Calculations on Ag_Cd in orthorhombic CdZnO2 (space group #33) (1 in 8) with HSE06 yield a theoretical maximum gap around the Fermi energy of 1.187 eV, a theoretical energy of the lowest unoccupied state relative to the highest occupied state of 1.187 eV, a total magnetic moment per cell of 1 μ_B and a maximum local spin moment of 0.402 μ_B.
Calculations on a neutral Ge vacancy (site 1 of 2) in SnGe3Se8 (space group C2) (36-atom cell) with DD-RSH-CAM yield a theoretical maximum gap around the Fermi energy of 1.888 eV and a theoretical energy of the lowest unoccupied state relative to the highest occupied state of 1.888 eV.
With HSEsol, we obtain for Ga5AlSb6 (space group Pm) a theoretical maximum gap around the Fermi energy of 0.808 eV and a theoretical energy of the lowest unoccupied state relative to the highest occupied state of 0.808 eV.
Calculations on Rh_V (site 2 of 3) in monoclinic Ba2V3O9 (space group #4) (1 in 6) with HSE06 yield a theoretical maximum gap around the Fermi energy of 2.599 eV, a theoretical energy of the lowest unoccupied state relative to the highest occupied state of 2.599 eV, a total magnetic moment per cell of 2 μ_B and a maximum local spin moment of 0.771 μ_B.
With HISS, we obtain for Te_S in tetragonal GeS2 (space group #122) (3.12% Te) a theoretical maximum gap around the Fermi energy of 3.425 eV and a theoretical energy of the lowest unoccupied state relative to the highest occupied state of 3.425 eV. As measured, undoped GeS2 (amorphous) has an optical gap of 3.15 eV.
With mBJ, we obtain for Ca6HfS8 (space group Fm-3m) a theoretical maximum gap around the Fermi energy of 3.326 eV and a theoretical energy of the lowest unoccupied state relative to the highest occupied state of 3.326 eV.
Calculations on rhombohedral InAl4P4Sb (space group #160) with r2SCAN+D3(BJ)-ATM yield a theoretical maximum gap around the Fermi energy of 0.557 eV and a theoretical energy of the lowest unoccupied state relative to the highest occupied state of 0.557 eV.
Calculations on B substituting for Si in reidite (ZrSiO4) (space group I41/a) (1 in 10) with GGA-PBEsol yield a theoretical maximum gap around the Fermi energy of 4.068 eV and a theoretical energy of the lowest unoccupied state relative to the highest occupied state of 0.000 eV. In the lab, undoped ZrSiO4 (body-centred tetragonal, I41/amd) shows a band gap of 6.5 eV (approximate).
Calculations on Se substituting for Cl in Sr3SiCl2 (space group C2/m) (1 in 10) with HSE06 yield a theoretical maximum gap around the Fermi energy of 0.303 eV and a theoretical energy of the lowest unoccupied state relative to the highest occupied state of 0.000 eV.
With LDA, we obtain for Fe substituting for Ge in hexagonal-diamond Ge (space group P63/mmc) (1 in 48) a theoretical maximum gap around the Fermi energy of 0.285 eV and a theoretical energy of the lowest unoccupied state relative to the highest occupied state of 0.285 eV.
With rev-vdW-DF2, we obtain for trigonal Pt5S8Se2 (space group #164) a theoretical maximum gap around the Fermi energy of 0.364 eV and a theoretical energy of the lowest unoccupied state relative to the highest occupied state of 0.364 eV.
Calculations on Te_S (site 1 of 2) in triclinic InPS2Se2 (space group #1) (1 in 12) with DD-RSH-CAM yield a theoretical maximum gap around the Fermi energy of 3.143 eV and a theoretical energy of the lowest unoccupied state relative to the highest occupied state of 3.143 eV.
With DD-PBE0, we obtain for Sb_W in monoclinic WAlO4 (space group #12) (1 in 6) (remark: doubtful: the run may have ended in a false, metastable or unconverged electronic or spin state) a theoretical maximum gap around the Fermi energy of 1.721 eV, a theoretical energy of the lowest unoccupied state relative to the highest occupied state of 0.000 eV and a maximum local spin moment of 0.118 μ_B.
Calculations on In_Si (site 5 of 7) in 21R-SiC (14.3% In) with r²SCAN yield a theoretical maximum gap around the Fermi energy of 0.521 eV and a theoretical energy of the lowest unoccupied state relative to the highest occupied state of 0.000 eV. When undoped SiC (21R, R3m) is measured, the band gap is 2.86 eV (4.2 K, indirect, exciton gap (exciton binding energy not added)).
With GGA-PBEsol, we obtain for neutral Se_Pt in a sheet of HfSnPtSe6 (36-atom cell) a theoretical maximum gap around the Fermi energy of 0.784 eV and a theoretical energy of the lowest unoccupied state relative to the highest occupied state of 0.784 eV.
With mBJ, we obtain for Se_Mg in tetragonal MgAl2O4 (space group #141) (1 in 4) a theoretical maximum gap around the Fermi energy of 3.172 eV and a theoretical energy of the lowest unoccupied state relative to the highest occupied state of 3.172 eV.
Calculations on Mg_Cu in tetragonal BaCuN (space group #131) (1 in 8) with HSE06 yield a theoretical maximum gap around the Fermi energy of 0.269 eV and a theoretical energy of the lowest unoccupied state relative to the highest occupied state of 0.000 eV.
Calculations on In_Al (next to 1 N) in rhombohedral Al6C3N2 (space group #166) (4.17% In) with HSE06 yield a theoretical maximum gap around the Fermi energy of 0.625 eV and a theoretical energy of the lowest unoccupied state relative to the highest occupied state of 0.625 eV.
With DSH, we obtain for triclinic AgNiSO4F (space group #2) a theoretical maximum gap around the Fermi energy of 6.211 eV, a theoretical energy of the lowest unoccupied state relative to the highest occupied state of 6.211 eV and a maximum local spin moment of 1.854 μ_B.
Calculations on Tl_Cd in tetragonal AgCuCdSiS4 (space group #82) (1 in 4) with HSE06 yield a theoretical maximum gap around the Fermi energy of 0.386 eV and a theoretical energy of the lowest unoccupied state relative to the highest occupied state of 0.000 eV.
With HSE06, we obtain for Cr_Si in beta-Y2Si2O7 (10% Cr) a theoretical maximum gap around the Fermi energy of 4.149 eV, a theoretical energy of the lowest unoccupied state relative to the highest occupied state of 4.149 eV, a total magnetic moment per cell of 2 μ_B and a maximum local spin moment of 1.617 μ_B.
With r2SCAN+SOC, we obtain for Ir_Ag in orthorhombic AgAlO2 (1 in 8) a theoretical maximum gap around the Fermi energy of 0.648 eV and a theoretical energy of the lowest unoccupied state relative to the highest occupied state of 0.648 eV. Experiment gives undoped AgAlO2 (Pna21) a band gap of 2.95 eV (powder).
Calculations on H_O (site 1 of 4) in monoclinic GeTi3O8 (space group #10) (6.25% H) with HSE03 yield a theoretical maximum gap around the Fermi energy of 2.215 eV and a theoretical energy of the lowest unoccupied state relative to the highest occupied state of 0.000 eV.
Calculations on neutral Sn_i in triclinic Pb2SnS2Se (space group #1) (36-atom cell) with TM yield a theoretical maximum gap around the Fermi energy of 0.308 eV and a theoretical energy of the lowest unoccupied state relative to the highest occupied state of 0.308 eV.
Calculations on neutral Cs_i in rhombohedral Cs3Ag3P2 (space group #166) (32-atom cell) with HSE06 yield a theoretical maximum gap around the Fermi energy of 1.946 eV and a theoretical energy of the lowest unoccupied state relative to the highest occupied state of 0.000 eV.
Calculations on trigonal CaMg2PBi (space group #156) with RS-DDH (remark: doubtful: the step to a band edge, which was taken from another method's bands, may not hold here) yield a theoretical maximum gap around the Fermi energy of 1.088 eV and a theoretical energy of the lowest unoccupied state relative to the highest occupied state of 1.088 eV.
Calculations on triclinic Pb8S4Se3Te (space group #2) with HISS+SOC yield a theoretical maximum gap around the Fermi energy of 0.415 eV and a theoretical energy of the lowest unoccupied state relative to the highest occupied state of 0.415 eV.
Calculations on chalcopyrite AgGaSe2 (space group #122) with LDA yield a theoretical maximum gap around the Fermi energy of 0.309 eV and a theoretical energy of the lowest unoccupied state relative to the highest occupied state of 0.309 eV. Experimentally, it has a band gap of 1.83 eV (chalcopyrite, 300 K).
With DD-RSH-CAM+SOC, we obtain for C_S (site 2 of 3) in monoclinic HfS3 (space group #11) (1 in 24) a theoretical maximum gap around the Fermi energy of 1.959 eV and a theoretical energy of the lowest unoccupied state relative to the highest occupied state of 1.959 eV. Experimentally, undoped HfS3 (ZrSe3 type, P21/m) has an optical gap of 2.8 eV (optical absorption).
Calculations on rhombohedral SnGe3Si2N8 (space group #166) with HSE06 yield a theoretical maximum gap around the Fermi energy of 2.586 eV and a theoretical energy of the lowest unoccupied state relative to the highest occupied state of 2.586 eV.
With HSE06, we obtain for N substituting for O (3-fold site) in a sheet of MnTeMoO6 (1 in 24) (remark: not the ground state; doubtful) a theoretical maximum gap around the Fermi energy of 1.273 eV.
With B3PW91, we obtain for monoclinic Gd2O3 a theoretical maximum gap around the Fermi energy of 5.401 eV, a theoretical energy of the lowest unoccupied state relative to the highest occupied state of 5.401 eV and a maximum local spin moment of 6.837 μ_B. Measurements on it find an optical gap of 5.1 eV (roughly, at an unstated temperature, by electron energy-loss spectroscopy, on a thinned polycrystal).